At the MACE-MPA-0 (machine-learned potential) level, FeCo2Ge2 (space group Pmma) shows a bulk modulus K of 166 GPa.
At the PET-OMat-S (machine-learned potential) level, Na2CaBr4 (space group C2/m) shows a bulk modulus K of 15 GPa.
At the PBEsol level, Ag2CuAl2 (space group Imm2) shows a bulk modulus K of 115 GPa.
According to PET-OMat-S (machine-learned potential), Ti2IrGe2 (titanium iridium germanide) (space group C2/m, no. 12) has a bulk modulus K of 145 GPa.
According to PBEsol, Ti4Mo3 (space group Cm) has a bulk modulus K of 166 GPa.
At the r2SCAN level, Hf2FePdSb2 (hafnium iron palladium antimonide) (space group I-42d, no. 122) shows a bulk modulus K of 144 GPa.
According to r2SCAN, NiPt3Ge2 (nickel platinum germanide) (space group Pmc21, no. 26) has a bulk modulus K of 173 GPa.
At the MACE-MPA-0 (machine-learned potential) level, BaIn6Al2 (space group P4/mmm) (remark: doubtful: it relaxed to a cell whose proportions differ from the given one's by over 8%) shows a bulk modulus K of 35 GPa.
At the PET-OMat-S (machine-learned potential) level, Hf8Si (hafnium silicide) (space group I4/mmm, no. 139) shows a bulk modulus K of 105 GPa.
According to PBEsol, the Ru-Cu compound RuCu5 (space group Pm, no. 6) has a bulk modulus K of 191 GPa.
At the PET-MAD-S 1.6+D3(BJ) (machine-learned potential) level, CsNaMg2Bi2 (space group P4mm) shows a bulk modulus K of 19 GPa.
At the PBEsol level, Mn8Si (manganese silicide) (space group I4/mmm, no. 139) shows a bulk modulus K of 289 GPa.
According to HSE06, the Mg-Ir-Ni-In compound Mg4IrNiIn2 (space group P-6m2, no. 187) has a bulk modulus K of 81 GPa.
According to MACE-MPA-0 (machine-learned potential), Ga4Ti8CN3 (space group P-3m1, no. 164) has a bulk modulus K of 147 GPa.
At the HSE06 level, La3PdGa3Ge2 (space group P-62m) shows a bulk modulus K of 74 GPa.
At the PET-OMat-S (machine-learned potential) level, the Hf-Zr-Ti-Pd compound HfZrTi2Pd2 (space group I4/mmm, no. 139) shows a bulk modulus K of 129 GPa.
Measurements on SiC (β (cubic), F-43m) find a bulk modulus of 224 GPa. At the r2SCAN level, SiC (silicon carbide) (space group P42/mnm, no. 136) shows a bulk modulus K of 213 GPa.
At the PET-OMat-S (machine-learned potential) level, the Zr-Rh-Ni-Ga compound Zr3Rh2NiGa3 (space group P-62m, no. 189) shows a bulk modulus K of 140 GPa.
At the PBEsol level, TiNiSi (titanium nickel silicide) (space group P-62m, no. 189) shows a bulk modulus K of 188 GPa.
At the PBEsol level, the Ti-Ta-Cu compound TiTaCu (space group P4/nmm, no. 129) shows a bulk modulus K of 162 GPa.
At the PET-MAD-S 1.6 (machine-learned potential) level, Cd2SePo (space group I-42d, no. 122) shows a bulk modulus K of 41 GPa.
According to r2SCAN, Cd2STe (space group I-42d, no. 122) has a bulk modulus K of 49 GPa.
According to PET-OMat-S (machine-learned potential), AlAgSTe (space group I212121, no. 24) has a bulk modulus K of 44 GPa.
According to PBEsol, the Cd-Y-Cu compound CdYCu (space group P-62m, no. 189) has a bulk modulus K of 83 GPa.
At the PBEsol level, BaSrPt2Pb6 (space group Amm2) shows a bulk modulus K of 58 GPa.
According to PBEsol, CsRbTlSb (cesium rubidium thallium antimonide) (space group Imm2, no. 44) has a bulk modulus K of 13 GPa.
At the PET-OMat-S (machine-learned potential) level, VTi3C2N2 (space group C2/m, no. 12) shows a bulk modulus K of 263 GPa.
At the MACE-MPA-0 (machine-learned potential) level, the Y-Pt-Ag compound YPtAg (space group Cmcm, no. 63) shows a bulk modulus K of 89 GPa.
As measured, Ge2SeTe (alloy, R3m) has a bulk modulus of 43 GPa (synchrotron powder XRD in a diamond anvil cell). According to rev-vdW-DF2, Ge2SeTe (space group Pmc21, no. 26) has a bulk modulus K of 27 GPa.
At the PET-OMat-S (machine-learned potential) level, CsYLuBr7 (cesium yttrium lutetium bromide) (space group Amm2, no. 38) shows a bulk modulus K of 26 GPa.
According to HSE06, the Co-Ni-Ag-Al compound CoNiAgAl3 (space group I4/mmm, no. 139) has a bulk modulus K of 136 GPa.
According to PBEsol, Ge4Si9C (space group Cm, no. 8) has a bulk modulus K of 92 GPa.